Computed values

* monoclinic Pt2SnS6 (C2/m, no. 12): LDA (remark: doubtful) harmonic average of the effective mass of holes over crystal directions 1.168 m₀
* orthorhombic Hg3K3Rb3Te2Se (Imm2, no. 44): r2SCAN (remark: without LO-TO splitting) top zone-centre optical mode 112 1/cm
* monoclinic SnInAg8Au2 (Cm, no. 8): AM05 (remark: doubtful: it includes the strain energy of another functional's geometry) E_f -0.04 eV/atom
* Ag2CuSn (Amm2): PBEsol theoretical VBM–CBM gap 0.00 eV
* rhombohedral PbB2SiO6 (R-3, no. 148): PBEsol average volume per atom 10.4 Å³/atom
* rhombohedral Y5C (R-3m, no. 166): HISS density of states within about 0.2 eV of the Fermi energy 0.924 states/eV per atom
* AlB2-type HfB2: PBEsol E_f -1.08 eV/atom [expt.: formation enthalpy = -336.1 kJ/mol]
* hexagonal CdBaOPo (P6_3mc, no. 186): PBEsol lowest Γ-point phonon frequency excluding acoustic modes (imaginary reported as negative) 29.28 1/cm
* tetragonal SnPd5Se2 (I4/mmm, no. 139), (001) in-plane biaxial strain of +3%, no out-of-plane cell relaxation: HSE06+D3(BJ) theoretical VBM–CBM gap 0.00 eV
* orthorhombic InKS3 (Cmc2_1, no. 36): HSE06 theoretical lowest direct band-gap energy E_dir 1.302 eV
* trigonal Al3InP3As (P3m1, no. 156): r2SCAN+D3(BJ) E_f -0.59 eV/atom
* Sn2PbSi (P-6m2), -3% uniaxial strain along [0001], other dimensions held: HSE06 strain-induced change in total energy 9.792 meV atom⁻¹, stress along the uniaxial loading direction (positive for tension) -3.302 GPa
* tetragonal TiSiO4 (I-4, no. 82), +1% (001) biaxial strain: PBEsol lattice constant a 5.647 Å, unit-cell edge length c 7.789 Å, density ρ 1.871 g/cm³, mean NN distance 1.658 Å, min. O–1NN distance 1.629 Å, distance from O to its farthest first-shell neighbor 1.801 Å
* monoclinic LiNaH2S2 (C2, no. 5): MS-PBEl electron effective mass m* 0.50 m₀
* Mo (Im-3m), +1.6% biaxial strain in the (110) plane, other dimensions held: PET-OMAD-S (machine-learned potential) strain-induced change in total energy 13.70 meV atom⁻¹, average in-plane stress (σxx + σyy)/2 (tensile > 0) 8.582 GPa
* RuAl7 (Cmmm): LDA density of states within about 0.2 eV of the Fermi energy 0.461 states/eV per atom
* Pb2Hg4Se3S3 (P1): DD-r2SCANH theoretical VBM–CBM gap 1.93 eV
* RuCoPbO6 (P312), at 8 GPa: PBEsol+DMFT largest long-lived d-shell local moment in the paramagnetic state 2.290 μ_B, max. d-shell μ_inst 2.628 μ_B
* tetragonal Fe8Pd (I4/mmm, no. 139): r2SCAN average volume per atom 12.2 Å³/atom
* Ga2AlN2As (P3m1): r2SCAN average volume per atom 14.3 Å³/atom
* tetragonal FeRbSe2 (I-4m2, no. 119): HSE06 (remark: not the ground state; doubtful: it relaxed to a cell whose proportions differ from the given one's by over 8%) average volume per atom 28.7 Å³/atom
* cubic TaAlCa2O6 (Fm-3m, no. 225): Hartree-Fock average volume per atom 11.4 Å³/atom
* SrZrSeO6 (P312): evGW0@r2SCAN theoretical lowest direct band-gap energy E_dir 4.642 eV
* ilmenite-type TiZnO3, (0001) in-plane biaxial strain of +2.4%, no out-of-plane cell relaxation: SG4 (remark: without LO-TO splitting) top zone-centre optical mode 650 1/cm
* tetragonal Al6NiCo3Ti2 (I4mm, no. 107), P = 3 GPa: r2SCAN average volume per atom 12.7 Å³/atom
* monoclinic Ga3AlTeSe2S (Pm, no. 6): PET-MAD-S 1.6+D3(BJ) (machine-learned potential) E_f -0.67 eV/atom
* monoclinic In2YLa3Se3S3 (Cm, no. 8): r2SCAN+SOC density of states within about 0.4 eV of the Fermi energy 0.447 states/eV per atom
* V2RhGa (P4/mmm): WC (remark: doubtful) average Fermi velocity 3.022 10⁵ m/s
* MgSnN2 (I-42d): PET-OMat-S (machine-learned potential) elastic constant C44 93.35 GPa, Poisson's ratio (Hill) 0.274, longitudinal sound velocity vl (polycrystalline) 6.398 km/s, speed of sound (shear waves, polycrystal) 3.568 km/s, θD from the mean sound velocity 486.4 K
* tetragonal Al5ZrTi2 (I4/mmm, no. 139): r2SCAN average volume per atom 16.6 Å³/atom
* rhombohedral SrRaBr4 (R-3m, no. 166), +2% (0001) biaxial strain: PBEsol (remark: without LO-TO splitting) top zone-centre optical mode 124 1/cm
* tetragonal PtS (P4_2/mmc, no. 131), uniaxial strain ε = -0.5% along [100]: CHGNet 0.3.0 (machine-learned potential) lowest Γ-point phonon frequency excluding acoustic modes (imaginary reported as negative) -136.6 1/cm